Computed values

Within DFT (PBE), Mo$_2$Ta$_3$C$_5$ [Immm, no. 71] (biaxial ε$_∥$ = +2%, (100) plane) is found to have a density of states within about 0.2 eV of the Fermi level of 0.459 states/eV per atom, an energy relative to the unstrained cell of 17.45 meV/atom and a mean in-plane stress, positive in tension of 12.34 GPa.

ordered Hf$_{0.25}$Zr$_{0.25}$Ti$_{0.5}$O$_2$ [Pm, no. 6] was studied in HSEsol, where its computed smallest direct gap equals 4.915 eV.

Pb4Cd2Se4TeS [Amm2] was studied in DFT (LDA) (remark: doubtful), where its density of states within about 0.4 eV of the Fermi level equals 0.074 states/eV per atom.

Within PET-MAD-S 1.6 (machine-learned potential), Mg2Cu5 [I4/mmm] (remark: without LO-TO splitting) is found to have a highest zone-center phonon of 278 cm⁻¹.

Within rSCAN, AlScYN$_3$ [P2/c, no. 13] (at p = 5 GPa) is found to have a computed band gap of 0.70 eV.

Sr2IrNiO6 [I4/m] was studied in DFT (r2SCAN), where its largest spin moment on one atom equals 1.720 μB.

Within SevenNet-l3i5 (machine-learned potential), AgNaO [P4/mmm, no. 123] is found to have a bulk modulus of 53 GPa.

In experiments on unstrained Ir (Fm-3m), the volume is 14.15 Å³/atom (diffraction). Within DFT (PBE), fcc Ir [Fm-3m] (-0.75% biaxial strain in the (111) plane) is found to have a volume of 14.3 Å³ per atom.

ordered AlP$_{0.5}$As$_{0.5}$ [P$\bar{4}$m2, no. 115] (biaxial ε$_∥$ = -2.4%, (001) plane) was studied in optB86b-vdW, where its energy relative to the unstrained cell equals 9.934 meV/atom and its mean in-plane stress, positive in tension equals -3.055 GPa.

Hg2SSe [R-3m] was studied in PET-MAD-S 1.6 (machine-learned potential) (remark: without LO-TO splitting), where its highest zone-center phonon equals 196 cm⁻¹.

boron nitride [P6$_3$/mmc, no. 194] (NiAs-type input structure) was studied in DFT (LDA) (remark: doubtful: it includes the strain energy of another functional's geometry), where its energy relative to the P-6m2 structure equals 1688 meV/atom.

ordered Sn$_{0.5}$Ge$_{0.5}$O$_2$ [P$\bar{3}$m1, no. 164] (biaxial ε$_∥$ = -2%, (0001) plane) was studied in rVV10, where its energy relative to the unstrained cell equals 12.16 meV/atom and its mean in-plane stress, positive in tension equals -7.745 GPa.

Experimentally, GeS2 (amorphous) has a shear modulus of 8.9 GPa and a Young's modulus of 20 GPa. tetragonal germanium disulfide [I$\bar{4}$2d, no. 122] was studied in PBE+D3(BJ), where its shear modulus (Hill average) equals 16.83 GPa, its Young's modulus (Hill average) equals 41.25 GPa, its elastic constant C11 equals 45.62 GPa, its elastic constant C12 equals 0.72 GPa and its elastic constant C13 equals 28.27 GPa.

Within PET-OMat-S (machine-learned potential), NiIrTi$_2$Si$_2$ [P2$_1$/m, no. 11] (under uniaxial strain of -0.75% in the [001] direction) is found to have a volume of 13.9 Å³ per atom.

Within DFT (PBEsol), α-germanium telluride (biaxial ε$_∥$ = -2%, (0001) plane) is found to have a strain normal to the (0001) plane of 1.901 %.

Experiment gives PdAg2P2O7 (C2/c) a = 15.739, b = 5.718, c = 8.187 Å (single crystal, 293 K, single-crystal X-ray diffraction, on the paper's own axes). Within DFT (PBE), PdAg$_2$P$_2$O$_7$ [C2/c, no. 15] (biaxial ε$_∥$ = +2%, (010) plane) is found to have a lattice constant a of 16.82 Å, a lattice constant b of 5.507 Å, a lattice constant c of 8.796 Å, a density of 4.714 g/cm³, a mean distance to the nearest neighbour of 1.711 Å and a shortest distance from O to its first shell of neighbours of 1.514 Å.

Ti4CoNi3Si4 [Pm] was studied in SCAN (remark: doubtful: it includes the strain energy of another functional's geometry), where its formation energy equals -0.85 eV per atom.

Within DFT (PBE), Nd$_4$PbSrO$_8$ [Amm2, no. 38] (biaxial ε$_∥$ = +3%, (010) plane) is found to have a largest spin moment on one atom of 2.897 μB and a mean in-plane stress, positive in tension of 4.931 GPa.

ordered Cd$_{0.5}$Zn$_{0.5}$Te [P$\bar{4}$m2, no. 115] (biaxial ε$_∥$ = -2.4%, (110) plane) was studied in DFT (PBEsol) (remark: without LO-TO splitting), where its highest zone-center phonon equals 179 cm⁻¹.

Within GFN1-xTB (tight binding), Ge5C3 [P-43m] is found to have a shear modulus (Hill average) of 68.82 GPa, a Young's modulus (Hill average) of 173.5 GPa, an elastic constant C11 of 193.8 GPa, an elastic constant C12 of 84.06 GPa and an elastic constant C44 of 80.10 GPa.

Ti$_3$NbO$_8$ [Pmm2, no. 25] (biaxial ε$_∥$ = +1.2%, (010) plane) was studied in DFT (PBE) (remark: doubtful), where its density of states within about 0.4 eV of the Fermi level equals 0.337 states/eV per atom.

WC-type tantalum nitride (under uniaxial strain of +1.6% in the [1$\bar{1}$00] direction) was studied in DFT (PBEsol), where its density of states within about 0.2 eV of the Fermi level equals 0.032 states/eV per atom, its energy relative to the unstrained cell equals 4.870 meV/atom and its uniaxial stress, positive in tension equals 9.174 GPa.

When SrTiO3 (Pm-3m) is measured, the band gap is 3.2 eV (powder, photoelectrochemical photocurrent spectrum). Within PBE+U, cubic SrTiO3 [Pm-3m] is found to have a computed band gap of 2.11 eV.

Within LDA (VWN), MnRuPtNi5 [Immm] is found to have a density of states within about 0.4 eV of the Fermi level of 1.395 states/eV per atom, a spin polarisation near the Fermi level of -6.53 % and a largest spin moment on one atom of 3.212 μB.